rhombohedral RbOsF6 [R-3m, No. 166] by HSE06 hybrid DFT -> magnetic moment 0.4 μ_B/atom
orthorhombic Ba2CaF6 [Immm, No. 71] by DFT (PBEsol) -> enthalpy of formation -3.9 eV/atom
tetragonal KRbNa2S2 [P4mm, No. 99] by SOGGA11 -> shear modulus (VRH average) 7.71 GPa, Hill Young's modulus E_H 19.82 GPa, second-order elastic constant C11 32.35 GPa, second-order elastic constant C12 1.47 GPa, second-order elastic constant C13 12.10 GPa
cubic AgNiP [F-43m, No. 216] by PET-OMat-S (machine-learned potential) -> shear modulus (VRH average) 16.97 GPa, Hill Young's modulus E_H 48.58 GPa, second-order elastic constant C11 160.8 GPa, second-order elastic constant C12 96.41 GPa, second-order elastic constant C44 10.73 GPa, ν (Hill average) 0.431
K2PbSnSb2 [P3m1], on the lattice of K2PbSnAs2 by HSE06 hybrid DFT -> computed band-gap energy 0.8 eV
monoclinic Ca2AuGa3 [Cm, No. 8], -2.4% uniaxial strain along [001] by r2SCAN meta-GGA -> average DOS within approximately ±0.2 eV of the Fermi level 0.343 states/eV per atom, E(ε) − E(0) 3.126 meV/atom, uniaxial tensile stress (negative in compression) -2.187 GPa
Sn4Zn2S3Se3 [P3m1], on the lattice of Hg4Zn2S3Se3 by PET-OMAD-S (machine-learned potential) (remark: without LO-TO splitting) -> highest phonon wavenumber at q = 0 (without LO–TO splitting) 397 1/cm
hexagonal NaAlSi [P-6m2, No. 187] by PET-OMAD-S (machine-learned potential) -> average volume per atom 23 Å³ per atom [expt.: NaAlSi (P4/nmm): volume 21.03 Å³/atom (diffraction)]
trigonal SnHgS2 [P-3m1, No. 164] by PET-MAD-S 1.6 (machine-learned potential) -> average volume per atom 27 Å³ per atom
tetragonal Rh3CuNi4 [P4/mmm, No. 123] by BLYP -> magnetic moment 0.2 μ_B/atom
rhombohedral MgCd2WO6 [R3, No. 146], +4.5% shear strain between [0001] and [11-20] by GW (G0W0@HSE06) -> computed direct gap E_g,dir 4.239 eV
cubic Cu2As [Fm-3m, No. 225] by GAM -> enthalpy of formation 0.3 eV/atom
tetragonal Sr2Cd2SiGe [P4mm, No. 99] by DFT (PBEsol) -> second-order elastic constant C33 81.72 GPa, second-order elastic constant C44 29.92 GPa, ν (Hill average) 0.239, longitudinal wave velocity of the polycrystalline aggregate 4.002 km s⁻¹, transverse elastic wave velocity in the polycrystal 2.344 km s⁻¹, Θ_D (elastic) 264.2 K
BaBi2S2O4 [C2] by DFT (PBEsol) -> shear modulus (VRH average) 23.86 GPa, Hill Young's modulus E_H 63.03 GPa, Γ-point frequency of the computational cell's topmost phonon branch 522.9 1/cm, mixing enthalpy with respect to P-31m BaBi2O6 and P-31m BaBi2S6 -8.867 meV/atom, ν (Hill average) 0.321, longitudinal wave velocity of the polycrystalline aggregate 3.797 km s⁻¹
ZrSe2Br2 [C2/m], -1.2% biaxial strain in the (001) plane by rVV10 -> E(ε) − E(0) 2.211 meV/atom, average in-plane stress (tensile positive) -1.077 GPa
rhombohedral cesium hexafluoroosmate(V) [R-3, No. 148], +3% uniaxial strain along [1-100] by DFT (PBEsol) -> largest on-site spin moment 1.588 Bohr magnetons
monoclinic Al3GaSnAs2Se [Cm, No. 8] by optB86b-vdW -> hole eff. mass (directional harmonic avg.) 0.461 m_e
tetragonal TaWGeSi3 [P4mm, No. 99] by HSE06 hybrid DFT -> average DOS within approximately ±0.2 eV of the Fermi level 0.181 states/eV per atom
cubic InRhPdZn [F-43m, No. 216], on the lattice of CdRhPdZn by optB88-vdW -> average DOS within approximately ±0.2 eV of the Fermi level 0.503 states/eV per atom, average Fermi velocity 5.308 10⁵ m/s
rhombohedral La2TeH4 [R-3m, No. 166] by r2SCAN meta-GGA -> bulk modulus 65 GPa
monoclinic ordered Ga0.25Al0.75As [P2/m, No. 10] by PET-MAD-S 1.6 (machine-learned potential) -> average volume per atom 19 Å³ per atom
hexagonal barium nickelate [P6_3mc, No. 186], +2.4% uniaxial strain along [1-100], other dimensions held by MACE-MPA-0 (machine-learned potential) -> E(ε) − E(0) 4.104 meV/atom, uniaxial tensile stress (negative in compression) 3.968 GPa
trigonal NaInSnF6 [P312, No. 149] by r2SCAN meta-GGA (remark: without LO-TO splitting) -> highest phonon wavenumber at q = 0 (without LO–TO splitting) 544 1/cm
trigonal HgZn2SSe2 [P3m1, No. 156] by DFT (PBEsol) -> bulk modulus 62 GPa